Calculated properties

| Formula | Symmetry | System | Theory | Remark | Result | expt. |
|---|---|---|---|---|---|---|
| monoclinic ZrTeS₂ | Pm | +3% (001) biaxial strain | r2SCAN+rVV10 | - | calculated min. direct gap 0.610 eV | - |
| Ti3Pt | Cmcm | on the lattice of Hf3Pt | DFT (r2SCAN) | - | calculated VBM–CBM gap 0.00 eV | unstrained Ti3Pt (A15): band gap = 0 eV (a metal, no gap) |
| orthorhombic ordered Ti₁.₅Hf₁.₅V | Immm | - | MACE-MPA-0 (machine-learned potential) | - | V/N 18.1 A^3/atom | - |
| rhombohedral Sn₂C₃ | R3m | at 2 GPa | WC | - | V/N 14.0 A^3/atom | - |
| trigonal Nb₂Co₈NiAl | P3m1 | - | vdW-DF | - | magnetization M 0.25 Bohr magnetons per atom | - |
| orthorhombic Cu₃InO₆ | Cmmm | - | DFT-PBEsol | - | V/N 10.4 A^3/atom | - |
| hexagonal LiAgC₂ | P-6m2 | -1.5% (0001) biaxial strain | hybrid DFT (HSE06) | - | perpendicular strain ε⊥ along the (0001) normal 0.017 % | - |
| tetragonal Na₂TlPSe₄ | I-42m | in the Na₂TlPS₄ lattice | DSH | - | calculated min. direct gap 3.066 eV | - |
| hexagonal VNi₃ | P6₃/mmc | - | DFT (r2SCAN) | - | theoretical density 8.652 g cm⁻³; average distance from each atom to its closest neighbor 2.465 Å; unit-cell parameter a 4.941 Å; lattice parameter c 4.122 Å; mean distance d_avg of the 12 nearest atoms from the V site 2.490 Å | - |
| orthorhombic Ni₃Ag₅ | Cmmm | spin polarization neglected | DFT-PBEsol | - | total energy minus that of the run with ferromagnetic starting moments 1.38 meV per Ni atom | - |
| orthorhombic TaCo₂B₄ | Immm | - | SevenNet-0 (machine-learned potential) | without LO-TO splitting | highest optical phonon frequency at Γ 720 cm^-1 | - |
| rhombohedral CdBe₃S₃Te | R3m | - | DFT (r2SCAN) | - | formation energy -0.82 eV/atom | - |
| tetragonal ordered AlTe₀.₅S₀.₅ | P4/mmm | - | optB88-vdW | - | V/N 22.1 A^3/atom | - |
| tetragonal Cu₂CrGeSe₄ | I-42m | -1.5% (001) biaxial strain | CHGNet 0.3.0 (machine-learned potential) | - | V/N 22.6 A^3/atom | - |
| InAl4As4Sb | R3m | -1% biaxial strain in the (0001) plane | MACE-MPA-0 (machine-learned potential) | - | strain-induced change in total energy 2.072 meV atom⁻¹; mean in-plane stress σ∥ (positive = tensile) -1.314 GPa | - |
| tetragonal TaAu₃ | I4/mmm | - | DFT-PBEsol | - | ΘD (elastic) 227.0 K | - |
| tetragonal Ti₂Co₄CuRh | P4/mmm | at 2.5 GPa | PET-OMat-S (machine-learned potential) | - | V/N 12.0 A^3/atom | - |
| tetragonal Mn₃FeAl₄ | P4/mmm | -4.5% [001] uniaxial strain | PET-OMat-S (machine-learned potential) | doubtful: it relaxed to a cell whose proportions differ from the given one's by over 8% | strain-induced change in total energy 2.732 meV atom⁻¹; longitudinal stress in uniaxial tension (+) or compression (−) -1.094 GPa | - |
| monoclinic ordered Ga₀.₂₅Al₀.₇₅N | C2/m | - | DFT (r2SCAN) | doubtful | hole effective mass (harmonic mean over directions) 0.806 m_0 | - |
| SiN2 | Pa-3 | +2.4% uniaxial strain along [001], other dimensions held | HSE06+BSE | - | real part of the complex refractive index at 589 nm with excitonic effects 2.352 | - |
| Rb3NbSe2Te2 | Fmm2 | - | PBEsol+D3(BJ) | - | electron band mass 0.92 m_0 | - |
| monoclinic PtCoGa | C2/m | - | MACE-MPA-0 (machine-learned potential) | - | Hill shear modulus 53.08 GPa; modulus of elasticity (Hill average) 144.6 GPa; Poisson's ratio (Voigt–Reuss–Hill average) 0.362; isotropic aggregate VP 4.327 km/s; vt (polycrystal) 2.012 km/s; ΘD (elastic) 282.1 K | - |
| GaIn2AlN4 | P4/mmm | - | DFT (r2SCAN) | - | V/N 11.0 A^3/atom | - |
| rhombohedral Be₃ZnSTe₃ | R3m | - | hybrid DFT (HSE06) | - | calculated VBM–CBM gap 2.55 eV | - |
| CaAu4In2Sn | R-3m | - | HSE03 | - | calculated VBM–CBM gap 0.00 eV | - |
| orthorhombic PbSiC₂ | Pmm2 | at 1.5 GPa | rev-vdW-DF2 | doubtful | ⟨vF⟩ 7.226 10⁵ m/s | - |
| cubic CsSnCl3 | Pm-3m | - | DFT (r2SCAN) | - | Hill shear modulus 11.15 GPa; modulus of elasticity (Hill average) 29.26 GPa; elastic stiffness coefficient c11 58.05 GPa; elastic stiffness coefficient c12 9.95 GPa; elastic stiffness coefficient c44 6.28 GPa | - |
| trigonal MgCd₂Zn₃S₆ | P3m1 | ordered P3m1 structure with 7% unlike-atom pairs | DFT-PBEsol | - | V/N 21.6 A^3/atom | - |
| cubic Li₂ZnTi₃O₈ | P2₁3 | -1.6% (001) biaxial strain | DFT (r2SCAN) | - | εs 27.3 | unstrained Li2ZnTi3O8 (alloy, P4332): static permittivity = 25.6 (microwave dielectric measurement) |
| rhombohedral Ta₅Cr₂ | R-3m | (0001) biaxial strain, ε∥ = +1.5%, ε⊥ = 0 | DFT (r2SCAN) | - | average distance from each atom to its closest neighbor 2.635 Å; smallest first-neighbour distance of tantalum 2.604 Å; longest Ta–X distance (X = first-shell neighbor) 3.237 Å | - |
| hexagonal Mg₆CuGa₂ | P-62m | - | DFT (r2SCAN) | - | V/N 18.9 A^3/atom | - |
| monoclinic ordered ZrS₁.₂₅Te₀.₇₅ | Pm | - | MS-PBEl | doubtful: it includes the strain energy of another functional's geometry | formation energy -1.31 eV/atom | - |